{"formula": "ZrSn₂S₆", "case": "nanosheet, biaxial in-plane strain ε = -1%", "xc": "HSE06@PBE", "theoretical minimum vertical band gap [eV]": 2.402}
{"formula": "LaScB₂O₆", "sg": "R-3, #148", "case": "+1.5% strain along [11-20], no Poisson relaxation", "xc": "vdW-DF-C09", "theoretical minimum vertical band gap [eV]": 4.686}
{"formula": "ordered Hf₀.₅Zr₀.₅O₂", "sg": "I4₁/a, #88", "xc": "HSE06@PBE", "theoretical minimum vertical band gap [eV]": 6.297}
{"formula": "ordered HfSi₀.₅Ge₀.₅O₄", "sg": "I-4, #82", "xc": "DFT-PBEsol", "theoretical minimum vertical band gap [eV]": 4.652}
{"formula": "AlF₃", "sg": "Pm-3m, #221", "case": "-0.75% isotropic strain within the (111) plane", "experiment": "unstrained AlF3 (R-3c): band gap = 11.0 eV (approximate value)", "xc": "DFT-PBE", "theoretical minimum vertical band gap [eV]": 8.549}
{"formula": "β-ZnP₂O₆", "xc": "HSE06@PBE", "theoretical minimum vertical band gap [eV]": 6.876}
{"formula": "ordered In₀.₅Al₀.₅P₀.₅As₀.₅", "sg": "P3m1, #156", "case": "-0.8% isotropic strain within the (0001) plane", "xc": "GW (G0W0@LDA)", "theoretical minimum vertical band gap [eV]": 0.864}
{"formula": "MoSeTe", "sg": "P-6m2, #187", "case": "under +3.6% shear between [11-20] and [1-100]", "xc": "DFT-PBE", "theoretical minimum vertical band gap [eV]": 0.523}
{"formula": "WSe₃", "sg": "P4/ncc, #130", "xc": "DFT-PBE", "theoretical minimum vertical band gap [eV]": 0.522}
{"formula": "Si₂N₂O", "sg": "Cmc2₁, #36", "case": "+2% isotropic strain within the (001) plane", "xc": "HSE06@PBE", "theoretical minimum vertical band gap [eV]": 6.224}
{"formula": "AlGaPSb", "sg": "Pm", "xc": "HSE06@PBE", "theoretical minimum vertical band gap [eV]": 1.127}
{"formula": "SnPbSiO₆", "sg": "P2, #3", "xc": "HSE06@PBE", "theoretical minimum vertical band gap [eV]": 3.370}
{"formula": "ordered Cs₀.₅Rb₀.₅Cl", "sg": "P-3m1, #164", "case": "+3% isotropic strain within the (0001) plane", "xc": "WC", "theoretical minimum vertical band gap [eV]": 4.958}
{"formula": "Ga₂AlP₂As", "sg": "P3m1, #156", "xc": "GW (G0W0@PBE)", "theoretical minimum vertical band gap [eV]": 2.353}
{"formula": "InBN₂", "sg": "P3m1, #156", "xc": "DFT-PBEsol", "theoretical minimum vertical band gap [eV]": 0.741}
{"formula": "Ga₄Al₃As₆P", "sg": "I-4m2, #119", "xc": "DFT-PBEsol", "theoretical minimum vertical band gap [eV]": 1.013}
{"formula": "InGaN2", "sg": "P3m1", "experiment": "In0.5Ga0.5N (alloy, wurtzite, P63mc): band gap = 1.75 eV (film, 295 K, optical absorption)", "xc": "PBE0", "theoretical minimum vertical band gap [eV]": 2.106}
{"formula": "ordered W₀.₅Mo₀.₅S₁.₇₅Se₀.₂₅", "sg": "P3m1, #156", "case": "-1% isotropic strain within the (0001) plane", "xc": "HSE06@PBE", "theoretical minimum vertical band gap [eV]": 1.795}
{"formula": "ScN", "sg": "P6₃mc, #186", "case": "lattice fixed to that of InN", "experiment": "unstrained ScN (rock-salt, Fm-3m): smallest direct gap = 2.1 eV", "xc": "DFT-HSE06", "theoretical minimum vertical band gap [eV]": 4.138}
{"formula": "ordered WS₁.₂₅Se₀.₇₅", "sg": "P3m1, #156", "case": "-2% isotropic strain within the (0001) plane", "xc": "AM05", "theoretical minimum vertical band gap [eV]": 1.590}
{"formula": "ordered Mg₀.₇₅Zn₀.₂₅O", "sg": "Pm-3m, #221", "case": "uniaxially strained by +1% along [110]", "xc": "HSE06@PBE", "theoretical minimum vertical band gap [eV]": 4.766}
{"formula": "ordered In₀.₂₅Ga₀.₇₅S", "sg": "P3m1, #156", "xc": "HSE06@PBE", "theoretical minimum vertical band gap [eV]": 2.102}
{"formula": "α-GeTe", "sg": "R3m, #160", "case": "-2.4% biaxial (0001) strain at constant perpendicular cell length", "xc": "DFT-HSE06", "remark": "doubtful: the step to a band edge, which was taken from another method's bands, may not hold here", "theoretical minimum vertical band gap [eV]": 0.483}
{"formula": "K₂PtSeS", "sg": "Pmmm, #47", "xc": "PBE0@PBE", "theoretical minimum vertical band gap [eV]": 3.501}